DFT results

[PET-OMAD-S (machine-learned potential)] (10-10) Cd3Zn3TeS2Se3 surface [P31m, No. 157], film thickness 6.3 Å: γ_surf = 0.34 J m⁻²
[DFT-PBEsol] Al2CS [R3m], (11-20) surface, 6.9 Å film: calculated bandgap = 1.08 eV
[HSE06@PBE] SnGe2S3Se3 [P31m, No. 157], atomically thin sheet, thickness of 2 layers: calculated bandgap = 0.84 eV
[PBE+D3(BJ)] BiSb3Te6 [Pm], sheet, 2 layers: E_vac − E_VBM = 4.72 eV
[LAK] InGa2AlO6 [Cm, No. 8] (remark: doubtful: it includes the strain energy of another functional's geometry): alloy formation enthalpy from the Cm parent compounds Ga3AlO6 and In3AlO6 = -14.44 meV atom⁻¹
[DFT-PBEsol] (100) WMo3N2 surface [Imm2, No. 44], film thickness 6.3 Å (remark: doubtful): electronic density of states near the Fermi level (within about 0.2 eV) = 0.696 states/eV per atom
[PBE+D4] gray antimony (Sb), neutral O at an interstitial site (O_i), simulation box of 32 atoms: electronic density of states near the Fermi level (within about 0.4 eV) = 0.230 states/eV per atom
[SevenNet-0 (machine-learned potential)] cubic Nb3Sn, neutral N at an interstitial site (N_i), 32-atom cell, Sn-rich growth conditions: energy of formation = -0.88 eV
[vdW-DF-C09] TiNbSi4 [F222, No. 22], W substitutional on Nb (W_Nb), substituted fraction x = 1/6: electronic density of states near the Fermi level (within about 0.4 eV) = 0.290 states/eV per atom
[DFT-PBE] Ti5Nb [P6/mmm, No. 191], Hf substitutional on Ti (Hf_Ti) (14-fold site), substituted fraction x = 1/30: electronic density of states near the Fermi level (within about 0.4 eV) = 1.324 states/eV per atom
[DFT-PBE] lautite (CuAsS), (100) surface plane, film thickness 5.7 Å: E_vac − E_VBM = 4.47 eV
[DFT-PBE] LaRu3Si2 [P6/mmm, No. 191], Ga substitutional on Si (Ga_Si), x_Ga = 16.7%: electronic density of states near the Fermi level (within about 0.4 eV) = 0.843 states/eV per atom
[r²SCAN0] Ga3Al3P2As4 [P3m1, No. 156], Pb substitutional on Ga (Pb_Ga) (site 3 of 3), substituted fraction x = 1/9 (remark: doubtful: the moment doesn't fit the electron count, so bands are partly filled on this k-mesh): calculated maximum bandgap in the neighbourhood of the Fermi energy = 0.879 eV, calculated ε(lowest unoccupied) − ε(highest occupied) = 0.000 eV, total magnetic moment per cell = 0.500 Bohr magnetons, largest local magnetic moment (spin contribution) = 0.054 Bohr magnetons
[DFT (LDA)] Pt2Al3 [P-3m1, No. 164], neutral vacancy on the Pt sublattice (V_Pt), simulation box of 45 atoms: electronic density of states near the Fermi level (within about 0.4 eV) = 0.211 states/eV per atom
[DFT (LDA)] In5N2As3 [Cm, No. 8]: electronic density of states near the Fermi level (within about 0.4 eV) = 0.158 states/eV per atom
[DFT (LDA)] GaAlN2 [P3m1, No. 156]: volume per atom = 10.7 A^3/atom
[MACE-MPA-0 (machine-learned potential)] (001) cubic ZrN surface, film thickness 20.5 Å: γ_surf = 1.40 J m⁻²
[DFT-PBEsol] BaCa2S3 [P-3m1], (11-20) surface, 8.3 Å film: γ_surf = 0.79 J m⁻²
[DFT-PBE] (010) γ-TeO2 surface [P2_12_12_1, No. 19], film thickness 7.7 Å: calculated bandgap = 3.05 eV [observed: bulk TeO2 (P41212): band gap 3.58 eV (powder, 295 K, diffuse reflectance)]
[DFT-r2SCAN] CdMnTi2O6 [Pc, No. 7] (remark: not the ground state): calculated maximum bandgap in the neighbourhood of the Fermi energy = 1.427 eV, calculated ε(lowest unoccupied) − ε(highest occupied) = 1.427 eV
[DFT-PBEsol] perovskite KNiF3 [Pm-3m, No. 221], Cd substitutional on Ni (Cd_Ni), substituted fraction x = 1/6: a-axis lattice constant = 4.036 Å, average distance from the dopant site to its 6 nearest neighbors = 2.195 Å, volumetric strain based on volume per atom = 4.610 %
[DFT-PBEsol] Nb2O5 [Cmcm]: formation enthalpy = -2.68 eV per atom [observed: Nb2O5 (phase not stated): formation enthalpy -1905 kJ/mol (298 K)]
[DFT-PBE] Sn4S5Se2Te [Cm, No. 8], As substitutional on Se (As_Se), substituted fraction x = 1/4 (remark: doubtful): total magnetic moment per cell = 0.287 Bohr magnetons, largest local magnetic moment (spin contribution) = 0.074 Bohr magnetons
[DFT (LDA)] Zr2CN [Pm, No. 6]: electronic density of states near the Fermi level (within about 0.4 eV) = 0.360 states/eV per atom